r2SCAN predicts that RuGa2 (space group Fddd) has a formation energy of -0.44 eV/atom. In the lab, it shows a formation enthalpy of -123 kJ/mol (powder, high-temperature direct synthesis calorimetry). r2SCAN+rVV10 gives Ag2CdSiTe4 (space group #121) a density of 5.80 g/cm³, an energy above competing phases of 12 meV/atom and a cohesive energy of 2.97 eV/atom. r2SCAN predicts that the (100) surface of V5Si4 (space group P41212) has a work function of 4.41 eV. r2SCANh predicts that BaCa7Nb16O32 (space group #8) has a formation energy of -2.92 eV/atom.